Calculated properties

A-type Lu2O3 [P-3m1] / PBE+D3(BJ) / computed electronic band gap 3.96 eV; vs experiment: Lu2O3 (cubic, Ia-3): band gap 5.8 eV
rhombohedral AgHF<sub>2</sub>(10-10) surface [R-3m], 8.9 Å thin film / DFT-HSE06 / computed electronic band gap 2.73 eV
hexagonal close-packed Zn(10-10) surface, 9.0 Å thin film / DFT (LDA) / computed electronic band gap 0.00 eV; vs experiment: bulk Zn (P63/mmc): band gap 0 eV (a metal, no gap)
SiO<sub>2</sub>, (100) thin film, approx. thickness 8 Å, Se instead of the outermost O / DFT-r2SCAN / computed electronic band gap 0.00 eV
hexagonal ordered Sn<sub>0.5</sub>Si<sub>0.5</sub>C(11-20) surface [P6<sub>3</sub>mc], 8.4 Å thin film / DFT-HSE06 / computed electronic band gap 1.10 eV
PbSiC2 [P-4m2] / rSCAN / computed electronic band gap 1.37 eV
rhombohedral CdSnTe<sub>2</sub> [R-3m] / DFT (LDA) / computed electronic band gap 0.00 eV
IrPtGe2 [Pmn21], (100) surface, 3.7 Å film / DFT (LDA) / computed electronic band gap 0.00 eV